Computed values

anatase TiO2, +1% biaxial strain in the (001) plane by r2SCAN+D3(BJ) -> volume 11.4 A^3/atom; vs experiment: unstrained TiO2 (I41/amd): volume = 11.36 Å³/atom (diffraction)
ScAlN2 in P3m1, +3.6% uniaxial strain along [11-20] by PBE -> volume 12.7 A^3/atom